First-principles data

| Formula | Symmetry | Case | Functional | Remark | Result | experiment |
|---|---|---|---|---|---|---|
| rhombohedral AsIn₂P | R-3m, rhombohedral | - | r2SCAN+D3(BJ) | - | direction-averaged hole mass m_h (harmonic mean) 0.104 m_e | - |
| 1T-CNb₂S₂ | - | under an applied pressure of 1 GPa | HSE06+D3(BJ) | - | density of states N(E) averaged over approximately E_F ± 0.2 eV 0.231 states/eV per atom | - |
| Ti2Pd2AlSb | Ama2 | at 2.5 GPa | HSE06 | - | theoretical smallest direct gap 0.983 eV | - |
| cubic AlPtRhRu | F-43m, cubic | fixed RuCoPtAl cell | WC | - | theoretical energy band gap 0.00 eV | - |
| hexagonal IN₃O₃Ru | P6₃mc, hexagonal | - | SevenNet-0 (machine-learned potential) | doubtful: it includes the strain energy of another functional's geometry | formation energy from the elements -0.11 eV/atom | - |
| triclinic AuBa₄Cu₂ | P-1, triclinic | C2/m configuration | PBEsol | - | theoretical energy band gap 0.00 eV | - |
| CeSeF | P63/mmc | - | PBEsol+SOC | - | theoretical energy band gap 0.00 eV | - |
| C8H12Se4 | P-1 | - | r2SCAN+D3(BJ) | - | bulk elastic modulus 9 GPa | - |
| hexagonal Au₅Ba | P6/mmm, hexagonal | - | HSE06 | - | average volume per atom 23.5 Å3/atom | volume 21.23 Å³/atom (diffraction) |
| VPd5Te | P4/mmm | -1.5% uniaxial strain along [001] | r2SCAN | - | net spin moment 0.00 Bohr magnetons per atom | - |
| Sc2Ni3 | Cmce | - | SevenNet-0 (machine-learned potential) | - | average volume per atom 15.3 Å3/atom | - |
| tetragonal Ba₂Bi₅In | I4mm, tetragonal | under uniaxial strain of -2.4% in the [110] direction | rev-vdW-DF2 | - | density of states N(E) averaged over approximately E_F ± 0.2 eV 0.556 states/eV per atom | - |